With isotropic Eliashberg theory in PBEsol, we obtain for tetragonal LaAl4 (I4/mmm) a superconducting temperature by isotropic Eliashberg theory of 0.6 K.

Calculations on SrAl2Si2 (P-3m1) with isotropic Eliashberg theory in PBEsol yield a superconducting temperature by isotropic Eliashberg theory of 0.0 K. Experiment gives SrAl2Si2 (122 type) a superconducting temperature of 4.6 K (synthesized at high pressure).

With isotropic Eliashberg theory in PBEsol, we obtain for tetragonal Th2Ag (I4/mcm) a superconducting temperature by isotropic Eliashberg theory of 3.1 K. Experiment gives it a superconducting temperature of 2.26 K.

Calculations on Ti3AlC2 (P63/mmc) with isotropic Eliashberg theory in PBEsol yield a superconducting temperature by isotropic Eliashberg theory of 0.0 K.

With isotropic Eliashberg theory in PBEsol, we obtain for cubic Rh4Cd3Sn (Im-3m) a superconducting temperature by isotropic Eliashberg theory of 0.0 K.

With isotropic Eliashberg theory in PBEsol, we obtain for orthorhombic TcIrB4 (Pmm2) a superconducting temperature by isotropic Eliashberg theory of 5.8 K.

Calculations on tetragonal CaAlSi (I4_1md) with isotropic Eliashberg theory in PBEsol yield a superconducting temperature by isotropic Eliashberg theory of 6.6 K. In experiments on CaAlSi (C15 Laves, Fd-3m), the superconducting temperature is 2.6 K (high-pressure synthesised phase).

Calculations on orthorhombic HfZnAl (Imma) with isotropic Eliashberg theory in PBEsol yield a superconducting temperature by isotropic Eliashberg theory of 0.0 K.

Calculations on orthorhombic YAlGe (Cmcm) with isotropic Eliashberg theory in r2SCAN yield a superconducting temperature by isotropic Eliashberg theory of 0.0 K.

Calculations on rhombohedral Ca2Rh3Ga (R-3m) with isotropic Eliashberg theory in PBEsol yield a superconducting temperature by isotropic Eliashberg theory of 0.1 K.

Calculations on cubic CdPo (Fm-3m) with isotropic Eliashberg theory in PBEsol yield a superconducting temperature by isotropic Eliashberg theory of 3.9 K.

Calculations on tetragonal Ra3Mg2Hg (P4/mmm) with isotropic Eliashberg theory in PBEsol yield a superconducting temperature by isotropic Eliashberg theory of 0.0 K.

Calculations on orthorhombic YbBi2 (Cmcm) with isotropic Eliashberg theory in PBEsol yield a superconducting temperature by isotropic Eliashberg theory of 0.0 K.

Calculations on Heusler ScNi2In with isotropic Eliashberg theory in PBEsol yield a superconducting temperature by isotropic Eliashberg theory of 0.0 K.

With isotropic Eliashberg theory in PBEsol, we obtain for orthorhombic ZrSn2 (Fddd) a superconducting temperature by isotropic Eliashberg theory of 0.0 K.

With isotropic Eliashberg theory in PBEsol, we obtain for YAlC (Cmcm) a superconducting temperature by isotropic Eliashberg theory of 0.0 K.

With isotropic Eliashberg theory in PBEsol, we obtain for BaIr2As2 (I4/mmm) a superconducting temperature by isotropic Eliashberg theory of 2.3 K.

Calculations on cubic CuSe2 with isotropic Eliashberg theory in PBEsol yield a superconducting temperature by isotropic Eliashberg theory of 3.0 K. When it is measured, the superconducting temperature is 2.4 K (by resistivity and specific heat, on a single crystal).

Calculations on hexagonal BaCdGe (P-6m2) with isotropic Eliashberg theory in PBEsol yield a superconducting temperature by isotropic Eliashberg theory of 0.1 K.

With isotropic Eliashberg theory in PBEsol, we obtain for orthorhombic Y2MgTlPb2 (Immm) a superconducting temperature by isotropic Eliashberg theory of 0.2 K.

Calculations on tetragonal ThAuSi (I4_1md) with isotropic Eliashberg theory in PBEsol yield a superconducting temperature by isotropic Eliashberg theory of 2.8 K.

With isotropic Eliashberg theory in PBEsol, we obtain for cubic LuTl3 (Pm-3m) a superconducting temperature by isotropic Eliashberg theory of 1.3 K.

With isotropic Eliashberg theory in PBEsol, we obtain for tetragonal LaIrGe (I4_1md) a superconducting temperature by isotropic Eliashberg theory of 2.0 K. Experimentally, LaIrGe (I41md) has a superconducting temperature of 1.64 K (tI12 (LaPtSi)).

With isotropic Eliashberg theory in PBEsol, we obtain for tetragonal TiPt8 (I4/mmm) a superconducting temperature by isotropic Eliashberg theory of 0.0 K.